Computed values

compound	space group	system	method	remark	result	experimental value
Hf2S3Se	Pm	sheet, 2 layers	HSE06+D3	-	theoretical smallest direct gap 1.661 eV; hole mass (harmonic mean over directions) 0.241 m_e	-
Cs2SnCl3Br	I4mm, no. 107	(100) surface, 13.7 Å thick	HISS+SOC	-	theoretical smallest direct gap 2.725 eV	-
Rb5Cl4I	I4/mmm, no. 139	-	r2SCAN	-	theoretical smallest direct gap 4.575 eV	-
HfGeO4	P4/nbm	(100) surface, 5.1 Å film	HSE06	-	theoretical smallest direct gap 5.507 eV	-
InSbSe3	Pnma	(100) surface, 5.0 Å film	PBEsol+D3(BJ)	-	theoretical smallest direct gap 0.505 eV	bulk InSbSe3 (Pnma): band gap = 0.92 eV (optical measurement)
CaThI6	C2/m, no. 12	-	HISS+SOC	-	theoretical smallest direct gap 3.758 eV	-
LaInOSe2	Aem2	(110) surface, 10.6 Å film	HISS	-	theoretical smallest direct gap 2.917 eV	-
CsBH4	-	(001) thin film, about 14 Å thick, orientation given in the ordered crystal's axes, with fluorine in place of the outermost hydrogen	HISS	-	theoretical smallest direct gap 6.973 eV	-
Hf2TiS4Se2	C2/m, no. 12	-	rev-vdW-DF2	-	theoretical smallest direct gap 0.303 eV	-
Pb4SnS4Se	Imm2, no. 44	(010) surface, 8.9 Å thick	PBEsol	-	theoretical smallest direct gap 0.647 eV	-
MgCdZnTe3	-	(010) thin film, about 9 Å thick, orientation given in the ordered crystal's axes, with sulfur in place of the outermost tellurium	HSE06	-	theoretical smallest direct gap 2.323 eV	-
In3P2As	P6_3mc, no. 186	(10-10) surface, 7.3 Å thick	r2SCAN	-	theoretical smallest direct gap 1.311 eV	-
Hf3S2SeTe3	P31m	sheet, 3 layers	HSE06+D3(BJ)	-	theoretical smallest direct gap 1.233 eV	-
LaTiO3	C2/m, no. 12	(100) surface, 13.1 Å thick	HISS+SOC	doubtful	theoretical smallest direct gap 0.636 eV	bulk LaTiO3 (orthorhombic perovskite, Pnma): band gap = 0.2 eV (Mott gap)
GaAlAsSb	R3m, no. 160	(11-20) surface, 10.4 Å thick	HSE03	-	theoretical smallest direct gap 1.265 eV	-
CaTiF6	C2/m, no. 12	(010) surface, 11.6 Å thick	HISS	-	theoretical smallest direct gap 7.069 eV	-